| crystal | space group | system | theory | volume [Å³/atom] | experiment |
|---|---|---|---|---|---|
| Pb2Bi2S7 | Imma | - | GAM | 28.6 | - |
| Mg4ScAg5 | P4/mmm | - | TM | 18.1 | - |
| Cu3Al | P63/mmc | - | r2SCAN | 12.1 | - |
| Sn7Ge5C2 | Cm | - | PET-MAD-S 1.6 (machine-learned potential) | 24.6 | - |
| SO2 | Aea2 | at 6 GPa | LDA | 12.1 | SO2 (Aea2) at ambient pressure: volume 18.45 Å³/atom (143 K, diffraction) |
| Ca2ScBiO6 | Fm-3m | - | HSE06 | 13.5 | - |
| YV2Co2 | I4/mmm | - | PBEsol | 15.1 | - |
| Ca3Al2P4 | C2/c | - | PET-OMat-S (machine-learned potential) | 22.5 | - |